Simulation summary

According to PBE+U, Mn₂Cr₂Ta₂O₉ [C2/c] has a volume per atom of 12.3 Å³ per atom.
At the PBEsol level, orthorhombic LaTiO3 [Pnma] shows a volume per atom of 12.0 Å³ per atom. In the lab, it shows a volume of 12.52 Å³/atom (diffraction).